DFT results

| formula | space group | system | method | remark | highest-frequency Γ mode without LO–TO splitting [cm⁻¹] | measured |
|---|---|---|---|---|---|---|
| Ge2Bi2STe4 | Cm | - | PET-OMAD-S (machine-learned potential) | without LO-TO splitting | 206 | - |
| RuBN2 | P-6m2 | - | rVV10 | without LO-TO splitting | 991 | - |
| Pb2SrInO6 | Fm-3m | - | SevenNet-l3i5 (machine-learned potential) | without LO-TO splitting | 624 | - |
| Te2Nb2O9 | Fdd2 | - | MACE-MPA-0 (machine-learned potential) | without LO-TO splitting | 893 | - |
| Hg3BN3 | P4/mmm | - | GGA-PBEsol | without LO-TO splitting | 1598 | - |
| ordered Ga0.5Al0.5P | P3m1 | uniaxial [0001] strain of -1.6% | r²SCAN | without LO-TO splitting | 446 | - |
| AgYO2 | R-3m | lattice fixed to that of KYO2 | GGA-PBE | without LO-TO splitting | 423 | - |
| LiH | Fm-3m | uniaxial [111] strain of +2% | GGA-PBE | without LO-TO splitting | 571 | unstrained LiH (Fm-3m): highest zone-centre phonon = 590.4 cm⁻¹ (zone-centre TO phonon) |
| Ga2AlP3 | P3m1 | (0001) biaxial strain, ε = -1.2% | MACE-MPA-0+D3(BJ) (machine-learned potential) | without LO-TO splitting | 453 | - |
| zinc-blende FeN | - | - | LDA | without LO-TO splitting | 668 | - |
| Sr2CaO3 | P-3m1 | +2.4% biaxial strain in the (0001) plane | rigid-ion Morse (force field) | without LO-TO splitting | 486 | - |
| LuTaO4 | Cmmm | - | WC | without LO-TO splitting | 812 | - |